DFT-HSE06 gives Mg3RhGa2 (space group Immm) (-1% uniaxial strain along [100]) (remark: doubtful: it relaxed to a cell whose proportions differ from the given one's by over 8%; without LO-TO splitting) a top zone-centre optical mode of 293 1/cm. DFT-r2SCAN predicts that Ga₂GdIr₂ (space group I4/mmm, #139) (+1% axial strain in the [001] direction) (remark: without LO-TO splitting) has a top zone-centre optical mode of 255 1/cm. GFN1-xTB (tight binding) predicts that ordered Sn₀.₂Si₀.₈ (space group I4̄m2, #119) (remark: without LO-TO splitting) has a top zone-centre optical mode of 456 1/cm. DFT-PBEsol gives IrSnTe4 (space group C2/m) (+4.5% uniaxial strain along [001], other dimensions held) (remark: without LO-TO splitting) a top zone-centre optical mode of 164 1/cm. When Sb (R-3m) is measured, the highest zone-centre phonon is 150 cm⁻¹ (at room temperature, by Raman spectroscopy, on crystalline antimony of 99.999% purity). DFT-HSE06 gives rhombohedral antimony (space group R3̄m, #166) (biaxial ε∥ = -1.5%, (101̄0) plane) (remark: without LO-TO splitting) a top zone-centre optical mode of 166 1/cm. DFT-r2SCAN gives In2GaAlO6 (space group P-6m2) (+1.6% biaxial strain in the (0001) plane) (remark: without LO-TO splitting) a top zone-centre optical mode of 754 1/cm. DFT-PBEsol predicts that silver selenide (space group Cmcm, #63) (remark: without LO-TO splitting) has a top zone-centre optical mode of 228 1/cm. Experimentally, LuVO4 (I41/amd) has a highest zone-centre phonon of 899 cm⁻¹ (Raman). DFT-r2SCAN gives zircon lutetium orthovanadate (remark: without LO-TO splitting) a top zone-centre optical mode of 922 1/cm. PET-MAD-S 1.6 (machine-learned potential) predicts that Cd₄Se₅Sn (space group I4/mmm, #139) (remark: without LO-TO splitting) has a top zone-centre optical mode of 165 1/cm. PET-OMAD-S (machine-learned potential) predicts that MgS₂Te₂Zn₃ (space group R3m, #160) (remark: without LO-TO splitting) has a top zone-centre optical mode of 341 1/cm. DFT-r2SCAN gives BaSn₂Te₄Tl₂ (space group C2/m, #12) (+3% axial strain in the [010] direction) (remark: without LO-TO splitting) a top zone-centre optical mode of 149 1/cm. DFT-PBEsol gives CdPb₂S₃ (space group Immm, #71) (remark: without LO-TO splitting) a top zone-centre optical mode of 234 1/cm. DFT-PBEsol gives GeSiC (space group P3m1) (at 3 GPa) (remark: without LO-TO splitting) a top zone-centre optical mode of 731 1/cm. r2SCAN+rVV10 gives tin monoxide (space group Pmn2₁, #31) (biaxial ε∥ = -1%, (001) plane) (remark: without LO-TO splitting) a top zone-centre optical mode of 533 1/cm. HSE06+D3(BJ) gives Br₆SrTh (space group C2/m, #12) (remark: without LO-TO splitting) a top zone-centre optical mode of 195 1/cm. DFT-PBEsol predicts that ordered W₀.₅Mo₀.₅O₃ (space group R3m, #160) (pressurized to 6 GPa) (remark: without LO-TO splitting) has a top zone-centre optical mode of 1081 1/cm. CHGNet 0.3.0 (machine-learned potential) gives NbVB8 (space group C2/m) (at 3 GPa) (remark: without LO-TO splitting) a top zone-centre optical mode of 894 1/cm. DFT-PBEsol gives Al₂AsIn₂PSb₂ (space group Fmm2, #42) (-1% axial strain in the [100] direction) (remark: without LO-TO splitting) a top zone-centre optical mode of 369 1/cm. DFT-HSE06 predicts that GeHf₂ (space group I4/mcm, #140) (+1% axial strain along [110] at fixed cross-section) (remark: without LO-TO splitting) has a top zone-centre optical mode of 249 1/cm. DFT-HSE06 gives MgZrRu4 (space group F-43m) (+3% biaxial strain in the (001) plane) (remark: without LO-TO splitting) a top zone-centre optical mode of 298 1/cm. HSE06+D3(BJ) predicts that TiTaCSe2 (space group P3m1) (remark: without LO-TO splitting) has a top zone-centre optical mode of 612 1/cm. optPBE-vdW predicts that NaPS (space group P2₁/m, #11) (remark: without LO-TO splitting) has a top zone-centre optical mode of 517 1/cm. SevenNet-l3i5+D3(BJ) (machine-learned potential) predicts that chloromagnesite (magnesium chloride) (+3.6% shear deformation between [11̄00] and [112̄0]) (remark: without LO-TO splitting) has a top zone-centre optical mode of 333 1/cm. optB88-vdW gives AsOsPd (space group F4̄3m, #216) (remark: without LO-TO splitting) a top zone-centre optical mode of 229 1/cm. DFT-PBEsol predicts that CuGeSbTe (space group R3m, #160) (+3.6% shear deformation between [0001] and [112̄0]) (remark: without LO-TO splitting) has a top zone-centre optical mode of 231 1/cm. DFT-PBEsol predicts that CaF₆Ni (space group R3̄, #148) (+3% axial strain in the [11̄00] direction) (remark: without LO-TO splitting) has a top zone-centre optical mode of 624 1/cm. AM05 predicts that potassium hexafluororuthenate(V) (space group R3̄, #148) (remark: doubtful: it relaxed to a cell whose proportions differ from the given one's by over 8%; without LO-TO splitting) has a top zone-centre optical mode of 647 1/cm. PET-OMAD-S+D3(BJ) (machine-learned potential) gives Cd2Be3S2Te3 (space group R3m) (remark: without LO-TO splitting) a top zone-centre optical mode of 525 1/cm. DFT-r2SCAN gives C₂LiLuO₆ (space group R3̄, #148) (+1.6% axial strain in the [0001] direction) (remark: without LO-TO splitting) a top zone-centre optical mode of 1445 1/cm. DFT-HSE06 predicts that Al₂Ir (space group P6̄2m, #189) (remark: without LO-TO splitting) has a top zone-centre optical mode of 445 1/cm. PET-OMAD-S (machine-learned potential) gives AlCd₂In₃O₈ (space group R3̄m, #166) (remark: without LO-TO splitting) a top zone-centre optical mode of 608 1/cm. MACE-MPA-0+D3(BJ) (machine-learned potential) predicts that GaLiO₆Si₂ (space group C222, #21) (remark: without LO-TO splitting) has a top zone-centre optical mode of 1122 1/cm.